Calculated properties

1. InAlPAs (Cc, #9): PET-OMat-S (machine-learned potential) average volume per atom 24.8 Å³ per atom
2. Ti2V4TaNbSi8 (Amm2, #38), uniaxial strain ε = -2.4% along [100]: DFT (PBEsol) average volume per atom 14.0 Å³ per atom
3. YSc2N3 (P-3m1, #164), uniaxial strain ε = -0.8% along [1-100]: DFT (PBEsol) average volume per atom 12.2 Å³ per atom
4. Ba2FeNbO6 (P4/mmm, #123), uniaxial strain ε = +1.2% along [001]: DFT (PBEsol) (remark: not the ground state) average volume per atom 13.1 Å³ per atom
5. Sn4S7Se (R3m, #160): PET-OMAD-S (machine-learned potential) average volume per atom 23.3 Å³ per atom
6. Hf9Cr4Co (P63/mmc): DFT (PBE) average volume per atom 18.2 Å³ per atom
7. BaSnTi2O7 (Imma, #74): r2SCAN meta-GGA average volume per atom 12.4 Å³ per atom
8. Co (Im-3m, #229): DFT-LDA average volume per atom 10.3 Å³ per atom [lab value: Co (Fm-3m): volume = 11.13 Å³/atom (291 K, diffraction)]